First-principles data

With DFT (LDA), we obtain for the yttrium ruthenium copper carbide YRu₂Cu₂C in P4/mmm a theoretical VBM–CBM gap of 0.00 eV.
With HSEsol, we obtain for SiC in Cmmm (at 6 GPa) a theoretical VBM–CBM gap of 0.00 eV. When SiC (6H, P63mc) at ambient pressure is measured, the band gap is 3.0 eV (UV-Vis-NIR transmission).
With sX-LDA, we obtain for BaAsSi in P-6m2 a theoretical VBM–CBM gap of 0.00 eV.
With PBEsol+D3(BJ), we obtain for the calcium zinc phosphide Ca₃Zn₂P₄ in C2/m a theoretical VBM–CBM gap of 0.00 eV.
With HISS, we obtain for the niobium carbide Nb₃C in Immm a theoretical VBM–CBM gap of 0.00 eV.
With DFT-HSE06, we obtain for InGa₃N₃As in P3m1 a theoretical VBM–CBM gap of 0.00 eV.
With DFT-HSE06, we obtain for CsMg4PAs2 in P4/mmm (at 1.5 GPa) a theoretical VBM–CBM gap of 1.84 eV.
Calculations on the zinc tantalum vanadium oxide ZnTaVO₆ in P1 (+3% biaxial strain in the (001) plane, other dimensions held) with DFT-HSE06 yield a theoretical VBM–CBM gap of 4.04 eV.
Calculations on the Co-Fe compound Co₂Fe₃ in C2/m with optB88-vdW yield a theoretical VBM–CBM gap of 0.00 eV.
Calculations on In₂Ni₄Rh₂BC in I4/mmm with HISS yield a theoretical VBM–CBM gap of 0.00 eV.
Calculations on MnFr₂I₂Cl₄ in I4/mmm (-0.5% biaxial strain in the (001) plane) with DFT-HSE06 yield a theoretical VBM–CBM gap of 0.49 eV.
With HSE12s, we obtain for the Lu-Al compound Lu₃Al in Pm-3m a theoretical VBM–CBM gap of 0.00 eV.
With HISS+SOC, we obtain for the copper cadmium lead sulfide Cu₂CdPbS₄ in I-42m (on the lattice of Cu2CdGeS4) a theoretical VBM–CBM gap of 0.62 eV.
With DFT-r2SCAN, we obtain for the Cu-Sn compound Cu₅Sn in R32 (on the lattice of Cu5Ge) a theoretical VBM–CBM gap of 0.00 eV. As measured, unstrained Cu5Sn (phase not stated) has a band gap of 0 eV (metallic, no gap).
With DSH, we obtain for the cesium potassium telluride CsKTe in P4/nmm a theoretical VBM–CBM gap of 3.63 eV.
With HSEsol, we obtain for the Nb-Mo compound Nb₅Mo in Cmmm (-3.6% uniaxial strain along [010]) a theoretical VBM–CBM gap of 0.00 eV.